DFT results

At the HSE06 level, CuAu5 (Cmmm) shows a volume of 16.7 Å³ per atom.
According to revPBE0, Ga5InAs6 (P3m1, trigonal) has a volume of 24.1 Å³ per atom.
At the MS1 level, MgCd3TeS2Se (Pm) shows a volume of 28.2 Å³ per atom.
According to PBEsol, Zn2KRbP2 (P-3m1, trigonal) has a volume of 24.6 Å³ per atom.
According to SOGGA, BaSr5SSe3Te2 (Cm) has a volume of 31.9 Å³ per atom.
According to HSE06+D3(BJ), Hf2TaReS4Se4 (C2/m) has a volume of 19.9 Å³ per atom.
According to r2SCAN, Mn3Ni (Pm-3m) (remark: doubtful) has a volume of 10.4 Å³ per atom.
At the HISS level, BiNi6V (P4/mmm, tetragonal) shows a volume of 12.0 Å³ per atom.
At the LDA level, C2BrNO (P-1, triclinic) (external pressure of 1.5 GPa) shows a volume of 15.2 Å³ per atom.
At the r2SCAN level, GaAuYHg (F-43m, cubic) shows a volume of 20.7 Å³ per atom.
At the PET-MAD-S 1.6 (machine-learned potential) level, Fr2PI5 (I4mm, tetragonal) shows a volume of 48.1 Å³ per atom.
At the LDA level, TiNi2In (Fm-3m) shows a volume of 13.4 Å³ per atom.
At the r2SCAN level, AlSc2Bi2N5 (R3m, rhombohedral) shows a volume of 12.8 Å³ per atom.
According to PET-MAD-S 1.6 (machine-learned potential), CuLa2Ba (P4mm, tetragonal) has a volume of 33.8 Å³ per atom.
According to r2SCAN+rVV10, InYBr6 (C2, monoclinic) has a volume of 32.6 Å³ per atom.
At the PBEsol level, Rb2TlPO4 (Imm2) shows a volume of 18.7 Å³ per atom.
At the MACE-MPA-0 (machine-learned potential) level, GaInK2S4 (I-4, tetragonal) shows a volume of 28.4 Å³ per atom.
According to PBEsol, InTi (P4/mmm, tetragonal) has a volume of 18.4 Å³ per atom.
At the PBEsol level, scheelite-type CaMoO4 (I41/a) (+3% uniaxial strain along [110]) shows a volume of 12.9 Å³ per atom. In experiments on unstrained CaMoO4 (I41/a), the volume is 12.99 Å³/atom (298 K, diffraction).
According to HISS, Zn2Cu4SiGeS8 (Pm, monoclinic) has a volume of 18.4 Å³ per atom.
According to SOGGA, ScHg2AgSe4 (I-42m, tetragonal) has a volume of 27.5 Å³ per atom.
At the HSE06 level, ZrNb2Mo (Cmmm) shows a volume of 18.4 Å³ per atom.
At the r2SCAN level, ZnPd2Ti3 (P4mm, tetragonal) shows a volume of 15.5 Å³ per atom.
According to SevenNet-l3i5 (machine-learned potential), NaAlGeO4 (I-4) has a volume of 14.5 Å³ per atom.